| crystal | symmetry | system | theory | remark | result | measured |
|---|---|---|---|---|---|---|
| O | Cmcm | at 6 GPa | LDA | - | lowest optical phonon frequency at Γ (imaginary shown as negative) 180.9 cm-1 | - |
| Y4Si3GeO14 | Pm | - | SOGGA11 | doubtful: it includes the strain energy of another functional's geometry | energy of mixing ΔE_mix (reference states: Y2Si2O7 and Y2Ge2O7, both in space group P21/m) 3.370 meV per atom | - |
| PtPbF6 | R-3 | - | HSE06 | - | V/N 18.2 Å3/atom | - |
| CuSbS | C2/m | at 3 GPa | AM05 | - | average DOS within approximately ±0.2 eV of the Fermi level 0.616 states/eV per atom | - |
| SrLaAuS3 | Cmcm | - | vdW-DF | - | reciprocal of the direction-averaged inverse hole effective mass 0.641 m_0 | - |
| ordered Cd0.8Hg0.2S | I-4 | - | HSE06 | - | theoretical smallest valence-to-conduction band gap at the same k-point 1.736 eV | - |
| NH4Br (ammonium bromide) | Imm2 | - | PBEsol | doubtful: it relaxed to a cell whose proportions differ from the given one's by over 8% | average ε∞ 2.505; mean long-wavelength refractive index 1.583 | NH4Br (solid, Pm-3m): electronic permittivity = 2.9, refractive index = 1.712 (at 589 nm, cubic) |
| BiPO4 (bismuth phosphate) | Cmcm | pressure: 8 GPa | AM05 | - | average ε∞ 4.311; mean long-wavelength refractive index 2.076 | - |
| Y2SeH4 | R-3m | - | HSEsol | - | theoretical smallest valence-to-conduction band gap at the same k-point 2.039 eV; reciprocal of the direction-averaged inverse hole effective mass 0.134 m_0; VRH shear modulus G 66.49 GPa; Young's modulus (Voigt–Reuss–Hill average) 160.4 GPa; c11 202.0 GPa; c12 48.68 GPa | - |
| Pb4S3Te | C2/m | - | vdW-DF3-opt2 | - | E_form -0.58 eV/atom | - |
| BaLa2ZnSe5 | I4/mcm | - | PBEsol | - | electron band mass 0.41 m_0 | - |
| CaMg2Cu2 | I4/mmm | - | PBEsol | - | compression modulus 52 GPa | - |
| Pb3ZnS4 | P4/mmm | - | HISS | - | compression modulus 51 GPa | - |
| CsBeBr2Cl | Cmc2_1 | - | MS2 | - | electron band mass 0.40 m_0 | - |
| ZrVB4 | P6/mmm | - | rVV10 | - | E_form -0.77 eV/atom | - |
| Tl2BaCd2O4 | C2/m | - | r²SCAN | - | theoretical VBM–CBM gap 1.15 eV | - |
| K2LiSb | F-43m | - | MACE-MPA-0+D3(BJ) (machine-learned potential) | doubtful: the cell is unstable against strain in DFT | VRH shear modulus G 8.85 GPa; Young's modulus (Voigt–Reuss–Hill average) 23.78 GPa; c11 41.10 GPa; c12 17.24 GPa; c44 7.24 GPa; Poisson's ratio (Voigt–Reuss–Hill average) 0.343 | - |
| M-type yttrium tantalate | - | +3% uniaxial strain parallel to [100] | PET-OMAD-S (machine-learned potential) | without LO-TO splitting | maximum zone-center phonon frequency (no LO-TO splitting) 790 cm-1 | unstrained YTaO4 (C2/c): highest zone-centre phonon = 825 cm⁻¹ (powder, Raman at room temperature) |
| BaMgSO | Cmcm | - | PBEsol | - | reciprocal of the direction-averaged inverse hole effective mass 0.748 m_0; frequency of the highest optical mode at Γ in the computed cell 662.1 cm-1 | - |
| In2Sc2Zr | I4/mmm | - | SevenNet-l3i5 (machine-learned potential) | doubtful: the cell is unstable against strain in DFT | compression modulus 57 GPa | - |
| YAuSe2 | R-3m | - | LAK | - | V/N 31.4 Å3/atom | - |
| rocksalt zirconium nitride | Fm-3m | +4.5% shear deformation between [001] and [110] | r²SCAN | - | lowest optical phonon frequency at Γ (imaginary shown as negative) 479.9 cm-1 | - |
| HfTeSe | C2/m | pressure: 6 GPa | HSEsol | - | theoretical VBM–CBM gap 0.00 eV | - |
| Sc2InAlN4 | Cmmm | - | SevenNet-0 (machine-learned potential) | - | lowest optical phonon frequency at Γ (imaginary shown as negative) 135.5 cm-1 | - |